delafossite CuGaO2 (space group R-3m) | BLYP | formation enthalpy: -1.4 eV/atom
wurtzite CdS (space group P6_3mc) | r2SCAN+rVV10 (remark: without LO-TO splitting) | top zone-centre optical mode: 300 cm^-1; vs experiment: CdS (F-43m): highest zone-centre phonon = 246 cm⁻¹ (film, 4.1 nm, 100 K, in situ resonant Raman)